| formula | space group | case | method | remark | result | observed |
|---|---|---|---|---|---|---|
| 4Hb-tantalum(IV) sulfide | - | tantalum-site nickel (Ni_Ta) (site 1 of 2), 8.33% Ni doping | DFT (r2SCAN) | doubtful | M_tot per cell 5.467 μB | - |
| SrAlSiH | #156 | (112̄0) face, d_slab = 8.4 Å | GW (G₀W₀@r2SCAN) | - | calculated E_g 1.63 eV | bulk SrAlSiH (P3m1): optical gap 0.63 eV (at an unstated temperature, by optical absorption) |
| Ca₂AuO₂Br | #166 | neutral interstitial hydrogen (Hᵢ), 24-atom supercell | DFT (r2SCAN) | - | maximum host-atom displacement 0.056 Å | - |
| CaAu₂GeS₄ | #23 | - | DFT-PBEsol | - | m_e* 0.30 m_e | - |
| Ba₂SnBiO₆ | #225 | - | AM05 | - | D(E) averaged from about 0.4 eV below to about 0.4 eV above E_F 0.105 states/eV per atom | - |
| 2H-barium nickelate | - | - | HISS+SOC | - | calculated E_g 3.97 eV | - |
| Si₃C₂Ge | #8 | (010) face, d_slab = 6.2 Å | DFT (r2SCAN) | - | average nearest-neighbor distance ⟨d_NN⟩ 1.763 Å; film thickness (nucleus to nucleus) 4.917 Å; separation of the closest pair of atoms 1.401 Å | - |
| Sr₂Ag₂In | #15 | (010) face, d_slab = 9.1 Å | DFT-PBEsol | - | γ_surf 0.76 J m-2 | - |